Simulation summary

tetragonal ScSi2 (space group I4_1/amd) by DFT-HSE06 → DOS near EF (about ±0.2 eV) 0.299 states/eV per atom
MnNi2Co (space group I4/mmm) by MEAM (force field) → C44 92.43 GPa, νH 0.322
orthorhombic TaWCo6 (space group Pmm2) by MS-PBEl → total magnetic moment per atom 0.37 μB per atom
orthorhombic PbAl2SnO6 (space group Amm2) by SevenNet-l3i5 (machine-learned potential) → ΔHf -2.04 eV atom⁻¹
monoclinic CuNCO (space group P2_1/m), +1.5% equibiaxial strain in (001) by DFT (LDA) (remark: doubtful) → hole effective mass mh* harmonically averaged over directions 1.823 m₀
monoclinic Ni2GaSnAl (space group P2/m) by DFT (LDA) → DOS near EF (about ±0.4 eV) 0.261 states/eV per atom
hexagonal GeSe (space group P6_3/mmc) by PET-OMat-S (machine-learned potential) → volume 23.4 A^3/atom [measured: GeSe (Pnma): volume = 22.91 Å³/atom (diffraction)]
CoPt2Fe (space group P4/mmm) by DFT-PBEsol → volume 13.2 A^3/atom
Ba2Cu3Se2Te2 (space group I4/mmm), on the lattice of Ba2Ag3Se2Te2 by DFT-HSE06 → calculated energy gap 0.00 eV
IrNO2F6 (space group Cmmm) by r2SCAN+D3(BJ) → volume 12.6 A^3/atom
hexagonal TiB2 by DFT-PBEsol → C33 472.8 GPa, C44 276.5 GPa, νH 0.120, longitudinal wave velocity of the polycrystalline aggregate 11.68 km/s, polycrystalline transverse sound velocity 7.672 km/s, θD from elastic constants 1231 K [measured: C33 = 432 GPa (single crystal, dynamic resonance), C44 = 263.2 GPa (single crystal, 300 K, rectangular parallelepiped resonance), Poisson's ratio = 0.11 (polycrystal), longitudinal speed of sound = 11.21 km/s (ceramic, hot pressed, 98.5% TiB2, zero void fraction), transverse speed of sound = 7.31 km/s (typical polycrystalline ceramic, density 4.48 g/cm3), Debye temperature = 1010 K]
tetragonal Li2MoTe4 (space group I-42m) by DFT-HSE06 → calculated energy gap 0.64 eV
trigonal Cs3ErV2O8 (space group P-3m1) by mBEEF (remark: doubtful: it includes the strain energy of another functional's geometry) → ΔHf -2.80 eV atom⁻¹
hexagonal Ru9Pt (space group P-6m2), under an applied pressure of 10 GPa by DFT-r2SCAN → volume 13.4 A^3/atom
In2F3 (space group C2/m) by DFT-PBEsol → hole effective mass mh* harmonically averaged over directions 0.787 m₀
tetragonal Ag5Al2 (space group I4/mmm), under an applied pressure of 7.5 GPa by DFT-r2SCAN → density ρ 9.042 g/cm³, average nearest-neighbor distance ⟨dNN⟩ 2.683 Å, d_min(Al–first shell) 2.660 Å, longest Al–neighbour distance in the first coordination sphere 2.671 Å, change in cell volume -5.807 %